CoSbF6 [P-1] by r2SCAN+U+rVV10 => volume 13.2 Å³ per atom
Na9Fe4VMo5O28 [R3m] by r2SCAN+U => volume 13.2 Å³ per atom
trigonal Zr3BN5 [P3] by r2SCAN => volume 13.7 Å³ per atom
monoclinic Al3ScO6 [P21/c] by r2SCAN => volume 10.5 Å³ per atom
CuIn2WO4 [P-1] by r2SCAN => volume 13.7 Å³ per atom
monoclinic FeMnAgO4 [P2/c] by r2SCAN+U => volume 13.2 Å³ per atom
orthorhombic As2O3 [Pna21] by HSE06+D3 => volume 15.9 Å³ per atom [expt.: As2O3 (P21/c): volume 15.30 Å³/atom (diffraction)]
trigonal BeCd2HgTe4 [P3] by r2SCAN+rVV10 => volume 31.4 Å³ per atom
rhombohedral FeNbHf2 [R-3m] by r2SCAN => volume 18.5 Å³ per atom
monoclinic MoZr2O7 [C2/c] by r2SCAN+rVV10 => volume 14.4 Å³ per atom
monoclinic VRu2AlSr2O10 [C2] by r2SCAN => volume 12.9 Å³ per atom
hexagonal MnTi2Sc [P63/mmc] by r2SCAN => volume 18.5 Å³ per atom